First-principles data

Compound & Symmetry & System & lab value & Theory & Remark & Cell volume per atom [Å³ per atom] \\
\hline
Ga$_2$LaNiRh & I$\bar{4}$m2, No. 119 & - & - & HSE06 & - & 18.2 \\
CCo$_6$In$_2$N & Fm$\bar{3}$m, No. 225 & - & - & LDA & doubtful & 10.5 \\
CSi & P4$_2$/mnm, No. 136 & -1% uniaxial strain along [100] & unstrained CSi (R3m): volume 10.35 Å³/atom (diffraction) & Tersoff (force field) & - & 10.4 \\
Al$_2$LaZn$_2$ & P4/mmm, No. 123 & - & Al2LaZn2 (I4/mmm): volume 20.29 Å³/atom (diffraction) & optPBE-vdW & - & 20.3 \\